| formula | space group | case | method | remark | result | measured |
|---|---|---|---|---|---|---|
| IrCu$_2$Al$_3$ | Cmmm | +3.6% biaxial strain in the (001) plane | r²SCAN+rVV10 | - | electronic DOS in a window of about ±0.2 eV centered on the Fermi energy 0.271 states/eV per atom | - |
| MgCdTe$_2$ | P3m1 | - | optB88-vdW | - | effective mass of electrons 0.11 m0 | - |
| AlRu | Pm$\bar{3}$m | on the lattice of HfRu | PW91 | - | compression modulus 58 GPa | - |
| Hf$_2$Ta$_3$C$_5$ | R$\bar{3}$m | at 1.5 GPa | PBE | - | V/N 11.7 Å^3/atom | - |
| CdHgSe2 | R3m | -1% biaxial strain in the (0001) plane | r2SCAN | doubtful: the gap is so narrow that the bands may be crossed or inverted | calculated direct gap E$_g$,dir 0.047 eV | - |
| ZrWMo2N4 | P2/m | - | PET-MAD-S 1.6 (machine-learned potential) | - | V/N 10.6 Å^3/atom | - |
| GaAl$_2$Sb$_3$ | P3m1 | - | PBEsol0 | - | calculated direct gap E$_g$,dir 1.530 eV | - |
| ε-Fe$_3$N | - | -1% biaxial strain in the (11-20) plane | PBEsol | - | magnetization M 1.44 Bohr magnetons per atom | unstrained Fe3N (ε, P6322): saturation moment per atom = 1.5 μB |
| Ti$_3$GaN$_4$ | Pm$\bar{3}$m | - | GFN1-xTB (tight binding) | without LO-TO splitting | highest optical phonon frequency at Γ 462 cm^-1 | - |
| ReSSe | P$\bar{3}$m1 | +1% biaxial strain in the (0001) plane | PBE+D3(BJ) | - | electronic DOS in a window of about ±0.2 eV centered on the Fermi energy 0.601 states/eV per atom; E(ε) − E(0) 0.906 meV atom⁻¹; mean in-plane stress (negative in compression) 0.768 GPa | - |
| GaAl$_3$Sb$_4$ | P$\bar{4}$m2 | at 4 GPa | LDA | - | lattice parameter along the a axis 4.240 Å; unit-cell parameter c 11.95 Å; crystal density 4.932 g cm⁻³; average distance from each atom to its closest neighbor 2.591 Å; min. Sb–1NN distance 2.580 Å; distance from antimony to the furthest atom in its first coordination sphere 2.598 Å | - |
| Cd7ZnS4Te4 | R3m | +1% uniaxial strain along [0001] | PBEsol | - | V/N 28.6 Å^3/atom | - |
| BaSr$_2$Sn$_3$O$_6$ | C2 | -3.6% biaxial strain in the (001) plane, other dimensions held | PET-OMat-S (machine-learned potential) | - | E(ε) − E(0) 14.48 meV atom⁻¹; mean in-plane stress (negative in compression) -3.789 GPa | - |
| NbWSe$_2$Te$_2$ | P3m1 | - | r2SCAN | - | electronic DOS in a window of about ±0.2 eV centered on the Fermi energy 0.515 states/eV per atom | - |
| Al$_4$S$_3$Se$_3$ | P2/m | +0.75% uniaxial strain along [100] | PBE+D3(BJ) | - | effective mass of electrons 0.29 m0 | - |
| SiO$_2$ | Cc | - | PBE | without LO-TO splitting | highest optical phonon frequency at Γ 1210 cm^-1 | SiO2 (rutile (stishovite), P42/mnm): highest zone-centre phonon = 967 cm⁻¹ (Raman scattering) |